WS3 in P-421m, at 1 GPa by HSE06 => computed Eg 1.14 eV
Ni8CN in P4/mmm, ferromagnetic configuration by PBEsol (remark: doubtful: it includes the strain energy of another functional's geometry) => formation enthalpy 0.13 eV atom⁻¹
ScPb2NbO6 in Pmm2 by PBEsol => formation enthalpy -2.38 eV atom⁻¹
CuSn4As3 in P-6m2 by PET-OMAD-S (machine-learned potential) (remark: without LO-TO splitting) => ω_max(Γ) 230 cm^-1
Na3GdBr6 in R3, uniaxial [0001] strain of +0.75% by HSEsol => largest local magnetic moment (spin contribution) 6.870 Bohr magnetons
MoNiSi4 in R-3m, at a pressure of 2.5 GPa by PBE => computed Eg 0.00 eV
tetragonal perovskite BaTiO3, (001) in-plane biaxial strain of +1.5% by rSCAN => computed minimum direct band gap 2.694 eV [observed: unstrained BaTiO3 (P4mm): smallest direct gap = 3.05 eV (298 K, optical absorption)]
PtInAl in F-43m, (001) in-plane biaxial strain of +3.6% by PET-OMat-S (machine-learned potential) => lowest zone-centre optic mode frequency (negative when imaginary) 137.0 cm^-1
MnAu in Pm-3m, uniaxial [001] strain of +1% by PET-OMat-S (machine-learned potential) => strain-induced change in total energy 0.114 meV atom⁻¹, uniaxial stress σ (positive in tension) 0.175 GPa
YGaN2 in P-4m2 by PBE0@PBE => computed Eg 2.24 eV
CdZnSSe in Pmm2 by PBEsol (remark: doubtful) => relative permittivity εr (electronic contribution, averaged over directions) 7.024, long-wavelength refractive index n∞ averaged over polarisation directions 2.650
TaNbMo3 in R3m, uniaxial [1-100] strain of +3.6% by r²SCAN => atomic volume 16.7 Å³/atom
CdBr2, isolated sheet by PET-MAD-S 1.6 (machine-learned potential) => average two-dimensional elastic modulus E2D 26.04 N/m
double perovskite ScPb2SbO6 by PBE => a-axis lattice constant 8.191 angstrom, crystal density 8.183 g/cm^3, average nearest-neighbor distance 2.191 angstrom, min. Sb–1NN distance 2.003 angstrom, maximum distance from Sb to its first-shell neighbors 2.003 angstrom [observed: a = 8.105 Å (double perovskite)]
ScAl3O6 in R3, (0001) in-plane biaxial strain of -0.5% by LDA => computed Eg 5.19 eV
zinc-blende AlP in F-43m, under biaxial strain of +2.25% in the (001) plane, other dimensions fixed by r²SCAN => lowest zone-centre optic mode frequency (negative when imaginary) 414.1 cm^-1
CoCr2O4 in Fd-3m by PBEsol (remark: doubtful: a missing or small moment may come from starting with too little spin, or none) => a-axis lattice constant 8.005 angstrom, crystal density 5.877 g/cm^3, average nearest-neighbor distance 1.861 angstrom [observed: a = 8.32 Å (spinel), density = 5.14 g/cm³ (cubic)]
BaSbCl in Cc, uniaxial [010] strain of +0.5% by PBE => atomic volume 38.1 Å³/atom
In2Ga3Sb5 in I-4m2, under biaxial strain of +2.4% in the (001) plane, other dimensions fixed by vdW-DF-cx => average in-plane stress (tensile positive) 2.154 GPa
Pb2HfSnO6 in P4/mmm by PBEsol => electron band mass 0.28 m_0
In2Ga3Al3N8 in Pm by PET-OMAD-S (machine-learned potential) => formation enthalpy -0.72 eV atom⁻¹
Ba4HfO6 in R-3c, uniaxial [0001] strain of +1.5% by PBEsol => strain-induced change in total energy 2.049 meV atom⁻¹, uniaxial stress σ (positive in tension) 2.536 GPa
FeCoNi2 in R-3m, -1% biaxial strain in the (0001) plane by PBEsol => a-axis lattice constant 2.433 angstrom, unit-cell edge length c 24.40 angstrom, crystal density 9.246 g/cm^3, average nearest-neighbor distance 2.433 angstrom, min. Ni–1NN distance 2.433 angstrom, maximum distance from Ni to its first-shell neighbors 2.483 angstrom
orthorhombic Ca3Mn2O7 in Cmc21 by PBE+U => atomic volume 11.6 Å³/atom [observed: volume = 11.10 Å³/atom (298 K, diffraction)]